Computed values

In8PAs7 in No. 25, Se_As center (site 5 of 5), 1 of 14 replaced by DFT-HSE06 => calculated widest gap in the density of states around E_F 0.353 eV, calculated occupied-unoccupied gap 0.000 eV
AgNCO in No. 11 by CAM-B3LYP => calculated widest gap in the density of states around E_F 7.588 eV, calculated occupied-unoccupied gap 7.588 eV
K2ScInO4 in No. 10, P_O center (next to 2 In and 1 Sc), 1 of 16 replaced by rMS-RPBEl => calculated widest gap in the density of states around E_F 1.856 eV, calculated occupied-unoccupied gap 0.580 eV
Ga2S2Te in I41md, B substituting for Ga, 1 in 12 by HSEsol => calculated widest gap in the density of states around E_F 2.833 eV, calculated occupied-unoccupied gap 2.833 eV
Pb3Cd3S5Se in No. 1, neutral Va_Cd center (site 2 of 3), 24 atoms/cell by DD-RSH-CAM => calculated widest gap in the density of states around E_F 1.116 eV
CsRb2Ag3Bi2 in No. 166, Hg_Ag center, 1 of 12 replaced by r²SCAN+D3(BJ)-ATM (remark: doubtful: the k-mesh, or the interpolation on it, may be too coarse) => calculated widest gap in the density of states around E_F 0.595 eV
Fr2TaSCl5 in No. 107 by B3LYP => calculated widest gap in the density of states around E_F 3.784 eV, calculated occupied-unoccupied gap 3.784 eV
zinc blende HgSe in No. 216 by LC-ωPBE => calculated widest gap in the density of states around E_F 4.689 eV, calculated occupied-unoccupied gap 4.689 eV; vs experiment: band gap 0.0 eV (zero-gap material)
cotunnite HfO2 in No. 62 by PBE0 => calculated widest gap in the density of states around E_F 5.594 eV, calculated occupied-unoccupied gap 5.594 eV; vs experiment: HfO2 (phase not stated): band gap 5.65 eV (300 K)
monoclinic AlNbO4 in No. 12, Au_Nb center, 1 of 6 replaced by DFT-HSE06 => calculated widest gap in the density of states around E_F 2.596 eV, calculated occupied-unoccupied gap 2.596 eV
Sn2STe in No. 26 by HISS+SOC => calculated widest gap in the density of states around E_F 0.700 eV, calculated occupied-unoccupied gap 0.700 eV
EuCl2 in No. 62, neutral Va_Cl center (12-fold site), 24 atoms/cell by DFT-HSE06 (remark: doubtful) => calculated widest gap in the density of states around E_F 1.591 eV
InGa4Al3P8 in P-4m2, neutral In-on-Al antisite (site 2 of 2), 32-atom cell by DFT-HSE06 => calculated widest gap in the density of states around E_F 2.179 eV, calculated occupied-unoccupied gap 2.179 eV
Ge5Si3 in No. 115 by BEEF-vdW => calculated widest gap in the density of states around E_F 0.571 eV, calculated occupied-unoccupied gap 0.571 eV
CaNiO3 in No. 167, Y_Ca center, 1 of 8 replaced by DFT-HSE06 => calculated widest gap in the density of states around E_F 0.382 eV, calculated occupied-unoccupied gap 0.000 eV
YCuS2 in No. 14, neutral Va_Cu center, 32 atoms/cell by DFT-HSE06 => calculated widest gap in the density of states around E_F 2.316 eV, calculated occupied-unoccupied gap 0.000 eV
ThPbI6 in P-31c by vdW-DF2 => calculated widest gap in the density of states around E_F 2.416 eV, calculated occupied-unoccupied gap 2.416 eV
B6P5Sb in Cm by r²SCAN+D3(BJ)-ATM+SOC => calculated widest gap in the density of states around E_F 0.670 eV, calculated occupied-unoccupied gap 0.670 eV
In7Te10 in No. 155, Bi_In center (site 3 of 3), 1 of 14 replaced by DFT-HSE06 => calculated widest gap in the density of states around E_F 1.740 eV, calculated occupied-unoccupied gap 1.740 eV
Ga3BN3P in No. 156, neutral Va_Ga center (site 3 of 3), 32 atoms/cell by SCAN (remark: doubtful: the moment doesn't fit the electron count, so bands are partly filled on this k-mesh) => calculated widest gap in the density of states around E_F 0.548 eV, calculated occupied-unoccupied gap 0.000 eV
Zn2CrAl3O8 in R-3m, neutral Zn vacancy, 28-atom cell by DD-r²SCANH (remark: doubtful) => calculated widest gap in the density of states around E_F 1.879 eV
MgCd2Zn4Te7 in No. 160, neutral Mg_i center, 42 atoms/cell by DFT-HSE06 => calculated widest gap in the density of states around E_F 0.939 eV, calculated occupied-unoccupied gap 0.826 eV
21R-SiC in No. 160, In_Si center (site 5 of 7), 3.57% In substitution by DFT-HSE06 => calculated widest gap in the density of states around E_F 2.023 eV, calculated occupied-unoccupied gap 0.000 eV; vs experiment: undoped SiC (21R, R3m): band gap 2.86 eV (4.2 K, indirect, exciton gap (exciton binding energy not added))
Zn3SSeTe in Imm2, neutral Se vacancy, 30-atom cell by DFT-HSE06 => calculated widest gap in the density of states around E_F 2.155 eV, calculated occupied-unoccupied gap 2.155 eV
stannite Cu2CdSnS4 in I-42m by GW (G0W0 from HSE06) (remark: doubtful) => calculated widest gap in the density of states around E_F 0.694 eV; vs experiment: band gap 1.37 eV
CuNbO3 in No. 2 by DSH => calculated widest gap in the density of states around E_F 2.950 eV, calculated occupied-unoccupied gap 2.950 eV; vs experiment: CuNbO3 (C2/m): band gap 1.89 eV (powder, diffuse reflectance)
MgInAlO4 in No. 8, Si_Al center (4-fold site), 1 of 4 replaced by DFT-PBEsol => calculated widest gap in the density of states around E_F 1.423 eV, calculated occupied-unoccupied gap 0.000 eV
SbS2 in No. 12, Te_Sb center (site 2 of 2), 1 of 12 replaced by r²SCAN+D3(BJ) => calculated widest gap in the density of states around E_F 0.854 eV, calculated occupied-unoccupied gap 0.000 eV
AgHg2BS4 in Pmn21, Tl substituting for Hg, 1 in 8 by DD-r²SCANH (remark: doubtful: the moment doesn't fit the electron count, so bands are partly filled on this k-mesh) => calculated widest gap in the density of states around E_F 0.545 eV, calculated occupied-unoccupied gap 0.000 eV, total spin magnetic moment of the cell 0.750 Bohr magnetons, highest spin moment of any atom 0.155 Bohr magnetons
lanarkite-type Pb2MoO5 by DFT-r2SCAN => calculated widest gap in the density of states around E_F 3.112 eV, calculated occupied-unoccupied gap 3.112 eV; vs experiment: band gap 4.25 eV (single crystal, optical absorption edge)
K2AgVSe4 in No. 70, Te_Se center, 1 of 16 replaced by DFT-PBEsol (remark: doubtful: it relaxed to a cell whose proportions differ from the given one's by over 8%) => calculated widest gap in the density of states around E_F 0.913 eV, calculated occupied-unoccupied gap 0.913 eV
La2ZnO4 in No. 12 by DFT-HSE06 => calculated widest gap in the density of states around E_F 4.637 eV, calculated occupied-unoccupied gap 4.637 eV